DFT results

compound & symmetry & functional & result & observed \\
\hline
Hg(OH)F & P212121 & HSE06 & calculated smallest direct band-gap energy E_g,dir 3.03 eV; calculated electronic band gap E_g with SOC included 2.60 eV & - \\
Hf2CsS4 & P21/m & r2SCAN & B_0 39 GPa & - \\
NiSr2SbO6 & I4/m & r2SCAN & ρ 6.21 g cm⁻³; E_compound − E_competing phases 38 meV per atom; energy of cohesion 4.94 eV/atom & - \\
AlF3 & P-1 & r2SCAN & B_0 48 GPa & AlF3 (R-3c): bulk modulus = 53.06 GPa (powder, 295 K, diamond-anvil X-ray diffraction) \\
Zr3Ag2Al & P4/mmm & r2SCAN & shear modulus μ 39 GPa; Young's modulus E 104 GPa & - \\
BiInO3 & Pnma & r2SCAN & B_0 148 GPa & - \\
Bi2Ge2S5 & P-3m1 & vdW-DF3-opt2 & exfoliation energy 19.2 meV/Å^2; single-layer E_vac − E_VBM (E_vac − E_F for a metal) 6.06 eV; areal magnetization of an isolated monolayer 0 μB per nm²; calculated offset of the lowest direct gap above the band gap E_g in a free-standing single layer 0.11 eV; calculated E_g(monolayer) − E_g(bulk) 0.21 eV & - \\
Nb17Hf16Ge15 & Cm & r2SCAN & ρ 10.44 g cm⁻³; E_compound − E_competing phases 35 meV per atom; energy of cohesion 6.23 eV/atom; density of states at the Fermi level 0.42 per eV per atom & - \\